Computed values

We ran PET-OMat-S (machine-learned potential) on orthorhombic Sr3BrCl5 (Amm2) and found that its lowest optical phonon frequency at Γ (imaginary shown as negative) is 45.35 1/cm.
When orthorhombic Mg3RhGa2 (Immm) is calculated with r2SCAN (remark: without LO-TO splitting), the top zone-centre optical mode is 296 1/cm.
We ran PBEsol on rhombohedral Ta2W4Nb (R-3m) and found that its bulk modulus K is 267 GPa.
We ran GAM on tetragonal Cs4RbAgO2Te (P4/mmm) (remark: doubtful) and found that its low-frequency dielectric constant is 10.3.
When orthorhombic WRh2 (Cmcm) is calculated with r²SCAN+rVV10, the average volume per atom is 14.1 Å³ per atom.
We ran TM on monoclinic LaInSeS (Pm) and found that its enthalpy of formation is -1.46 eV per atom.
We ran HSE06 on orthorhombic Ag2CdTiS2Se2 (Fmm2) and found that its CBM effective mass is 0.90 m₀.
When CsInH4 (F-43m) is calculated with AFQMC, the cohesive energy per atom is 2.228 eV per atom.
Experimentally, unstrained SiC (24-layer polytype, R3m) has a volume of 10.37 Å³/atom (diffraction). We ran r2SCAN on 4H-silicon carbide (-1.5% biaxial strain in the (10-10) plane) and found that its average volume per atom is 10.1 Å³ per atom.
We ran r²SCAN+D3(BJ)-ATM on trigonal RbPdO6Br (P312) and found that its enthalpy of formation is -0.35 eV per atom.
We ran PET-MAD-S 1.6+D3(BJ) (machine-learned potential) on TeAsCl (P63mc) (+2.4% uniaxial strain along [1-100]) (remark: without LO-TO splitting) and found that its top zone-centre optical mode is 268 1/cm.
When AuBiOTe (P4/nmm) is calculated with PBEsol, the lowest optical phonon frequency at Γ (imaginary shown as negative) is -31.37 1/cm.
When TiIr (Cmcm) is calculated with OFR2, the enthalpy of formation is -0.91 eV per atom.
When tetragonal AuPd2Zn (I4/mmm) is calculated with r2SCAN, the enthalpy of formation is -0.36 eV per atom.
When tetragonal RuCu2 (I4/mmm) is calculated with PET-MAD-S 1.6 (machine-learned potential), the average volume per atom is 12.4 Å³ per atom.
We ran r2SCAN on orthorhombic BeMg2O3 (Imm2) and found that its enthalpy of formation is -2.78 eV per atom.